When Bi2Te3 (R-3m) is measured, the volume is 33.95 Å³/atom (diffraction). Calculations on rhombohedral Bi₂Te₃ (R-3m) with optB88-vdW yield a volume per atom of 35.6 Å^3/atom.

With CHGNet 0.3.0+D3(BJ) (machine-learned potential), we obtain for trigonal ordered In₀.₅Al₀.₅N (P3m1) (+0.8% biaxial strain in the (0001) plane) an energy relative to the unstrained structure of 1.269 meV per atom and a direction-averaged in-plane stress σip (positive for tension) of 1.933 GPa.

Calculations on orthorhombic TiVO₄ (Cmmm) (+1% uniaxial strain along [001], other dimensions held) with PBEsol yield a magnetic moment per atom of 0.17 μB per atom.

With r2SCAN, we obtain for PtPdTe4 (P21/c) (-2.4% uniaxial strain along [001]) a volume per atom of 24.5 Å^3/atom.

Calculations on Ti2Hf3Nb2C7 (Imm2) (at 20 GPa) with PBEsol yield an a of 3.100 Å, a unit cell dimension b of 4.388 Å, a cell length c of 21.65 Å, a mass per unit volume of 10.16 g cm⁻³, a ⟨dNN⟩ of 2.165 Å and a distance from titanium to the closest atom in its first coordination shell of 2.113 Å.

Calculations on rhombohedral Sc₂TiBiO₆ (R3) (+0.8% biaxial strain in the (11-20) plane) with PBEsol yield a magnetic moment per atom of 0.10 μB per atom.

With PBEsol, we obtain for monoclinic Si₈CGe₇ (C2) (remark: doubtful: the gap is so narrow that the bands may be inverted) a directionally averaged hole effective mass (harmonic mean) of 0.202 m_e.

With GW (G0W0 from PBEsol), we obtain for rhombohedral Li₂GeWO₆ (R-3) a computed band gap of 4.08 eV.

Calculations on tetragonal SrCa₂F₆ (I4/mmm) (+3% uniaxial strain along [100]) with HSE06@PBE yield a computed smallest valence-to-conduction band gap at the same k-point of 9.324 eV.

Calculations on B4N3As (Pmm2) with r2SCAN (remark: doubtful: it includes the strain energy of another functional's geometry) yield an E_form of -0.29 eV/atom.

In experiments on HgSe (F-43m), the Poisson's ratio is 0.361 (isotropic average of measured elastic constants) and the Debye temperature is 151 K (from elastic constants, 10 MHz pulse-echo elastic constants). Calculations on rock-salt HgSe (Fm-3m) with LDA yield an elastic constant C44 of 21.55 GPa, a VRH Poisson's ratio of 0.359, a longitudinal acoustic velocity (polycrystalline average) of 3.309 km/s, a shear sound speed (polycrystalline) of 1.552 km/s and a Debye temperature from elastic wave velocities of 185.2 K.

Calculations on orthorhombic CoCrO₄ (Cmcm) with PBE yield a magnetic moment per atom of 0.50 μB per atom.

With PET-MAD-S 1.6 (machine-learned potential), we obtain for Ga3AlN2P2 (Cm) a K0 of 112 GPa.

With PBE, we obtain for CuAu-I ordered InGaAs2 (P-4m2) a lowest ω_opt(Γ) (< 0 if imaginary) of 59.64 cm⁻¹.

With rVV10, we obtain for monoclinic ZrPt₃S₄Se₄ (P2/m) an a of 6.257 Å, a unit cell dimension b of 3.708 Å, a cell length c of 11.21 Å, a mass per unit volume of 7.156 g cm⁻³, a ⟨dNN⟩ of 2.526 Å and a lattice parameter β (conventional cell) of 91.35 deg.

Calculations on ScGaAl2O6 (R3) with MACE-MPA-0+D3(BJ) (machine-learned potential) yield a volume per atom of 9.6 Å^3/atom.

Calculations on tetragonal CdPdO₂ (P4/mmm) with PBE yield an E_form of -0.48 eV/atom.

Calculations on rutile HfO2 (P42/mnm) with PBEsol yield a directionally averaged hole effective mass (harmonic mean) of 2.066 m_e.

Calculations on rocksalt HfC (Fm-3m) (at 15 GPa) with PBEsol yield a volume per atom of 11.6 Å^3/atom.

With GLLB-SC, we obtain for Fe2GeS2Se (Pc) (-2.4% uniaxial strain along [001], other dimensions held) an electron band mass of 0.99 m_e.

Calculations on cubic PbHfO₃ with LDA yield a modulus of rigidity (Hill average) of 94.67 GPa, a Young's modulus E in the Hill approximation of 243.5 GPa, an elastic constant C11 of 376.3 GPa, an elastic constant C12 of 96.09 GPa and an elastic constant C44 of 72.47 GPa.

With r2SCAN, we obtain for orthorhombic ordered YTa₀.₅Nb₀.₅O₄ (Pnc2) a computed smallest valence-to-conduction band gap at the same k-point of 3.493 eV.

Calculations on cubic Sr₂HfPbO₆ (Fm-3m) (at 1.5 GPa) with mBJ yield a computed smallest valence-to-conduction band gap at the same k-point of 4.089 eV.

As measured, unstrained CuInSe2 (I-42d) has a highest zone-centre phonon of 212 cm⁻¹ (unpolarised far-infrared reflectivity). With PET-MAD-S 1.6 (machine-learned potential), we obtain for trigonal CuInSe₂ (P3m1) (-1% biaxial strain in the (0001) plane) (remark: without LO-TO splitting) a highest-frequency Γ mode without LO–TO splitting of 236 cm⁻¹.

In the lab, SrTe (Fm-3m) shows a smallest direct gap of 3.6 eV (optical spectroscopy). With HSE06@PBE, we obtain for rocksalt SrTe (Fm-3m) a computed smallest valence-to-conduction band gap at the same k-point of 3.229 eV.

Calculations on tetragonal Hf₄CrN₅ (I4/m) with PBE yield an average DOS within approximately ±0.2 eV of the Fermi level of 0.376 states/eV per atom, an electron spin polarization in an energy window around EF of 20.39 % and a maximum atom-resolved spin moment of 2.952 Bohr magnetons.

With HSE06@PBE, we obtain for HfSiO4 (Cmmm) (+1.5% uniaxial strain along [001], other dimensions held) a computed smallest valence-to-conduction band gap at the same k-point of 3.702 eV.

With PBEsol, we obtain for Rb3CuO2 (P21/c) a distance from copper to the closest atom in its first coordination shell of 1.796 Å and a longest Cu–neighbour distance in the first coordination sphere of 1.797 Å.

With PBEsol, we obtain for tetragonal Ca₃O₂Se (I4/mmm) (remark: without LO-TO splitting) a highest-frequency Γ mode without LO–TO splitting of 414 cm⁻¹.

Calculations on trigonal ordered Ga₀.₅Al₀.₅As (P3m1) with PBE0 yield a computed smallest valence-to-conduction band gap at the same k-point of 1.968 eV.

With PBEsol, we obtain for trigonal ordered W₀.₅Mo₀.₅N (P3m1) (P3m1 order with 12% unlike pairs) a volume per atom of 9.9 Å^3/atom.

With r2SCAN, we obtain for trigonal MgGe₂ZrO₅ (P3m1) (+1.5% biaxial strain in the (0001) plane, other dimensions held) a computed smallest valence-to-conduction band gap at the same k-point of 1.569 eV.